DFT results

DFT-PBEsol run on cubic CsSnBr3 in Pm-3m (remark: doubtful: the gap is so narrow that the bands may be inverted) finished: electron effective mass m* = 0.07 m0
DFT-PBEsol run on gamma′-AlNi3, lattice fixed to that of MnNi3 finished: D(E) averaged from about 0.2 eV below to about 0.2 eV above EF = 0.899 states/eV per atom, electron spin polarization in an energy window around EF = -37.66 %, highest spin moment of any atom = 0.235 μ_B, isotropically averaged Drude plasma energy = 4.428 eV, directionally averaged resistivity–mean free path product = 9.408 10⁻¹⁶ Ω m²; vs observed: unstrained AlNi3 (cubic Cu3Au type (L1_2), Pm-3m): ordered moment = 0.075 μB (for Ni, magnetisation)
DFT (LDA) run on Zn2SSe in P-4m2, tetragonal, +2% (001) biaxial strain finished: volume = 20.2 Å³/atom
HSE06@PBE run on In2Al5PAs6 in Cm, +5.4% shear strain between [100] and [010] finished: computed energy gap = 1.76 eV